DFT results

## Th(SeO3)2 [C2/c]
r2SCAN+rVV10 results
static dielectric constant: 10.3

## hexagonal Lu<sub>3</sub>PtAu<sub>2</sub>In<sub>3</sub> [P-62m]
DFT-r2SCAN results
volume: 21.4 Å³ per atom

## hexagonal CaCuP [P6<sub>3</sub>/mmc]
r2SCAN+rVV10 results
density: 4.11 g/cm³
energy above competing phases: -125 meV/atom
cohesive energy: 4.30 eV/atom
states at Fermi level: 0.04 per eV per atom

## orthorhombic KCu<sub>2</sub>VSe<sub>4</sub> [Ama2]
DFT-PBE results
volume: 25.7 Å³ per atom
measured: volume = 24.37 Å³/atom (293 K, diffraction)

## FeNbBr6 [P1]
r2SCAN+U results
largest atomic moment: 3.59 μB
magnetisation: 0.14 T
lead of parallel spins over the best other order: -9 meV per magnetic atom

## rhombohedral Mn<sub>2</sub>CoGa [R-3m]
DFT-PBE results
formation energy: -0.09 eV per atom

## Li3AlN2 [I-42d]
DFT-r2SCAN results
formation energy: -0.95 eV per atom
measured: Li3AlN2 (Ia-3): formation enthalpy = -567.8 kJ/mol (high-temperature oxide melt drop solution calorimetry)

## orthorhombic KMnBr<sub>3</sub> [Pnma]
r2SCAN+U results
computed least direct gap: 3.84 eV

## Zr5Cd3 [P63/mcm]
DFT-PBE results
net magnetic moment: 0.00 μB per atom

## TaW2Ga [Fm-3m]
DFT-r2SCAN results
volume: 16.0 Å³ per atom

## Ca(OH)2·H2O [P21/m]
r2SCAN+rVV10 results
net magnetic moment: 0.00 μB per atom

## orthorhombic Li<sub>2</sub>GeIrO<sub>6</sub> [Pnn2]
DFT-r2SCAN results
largest atomic moment: 1.02 μB
magnetisation: 0.00 T
lead of parallel spins over the best other order: -83 meV per magnetic atom